C4H5DyN2O7S (P21/c): theory against experiment

Volume. Calculations give 10.11 Å³/atom with r2SCAN+rVV10. In the lab it is 10.40 Å³/atom (293 K, diffraction).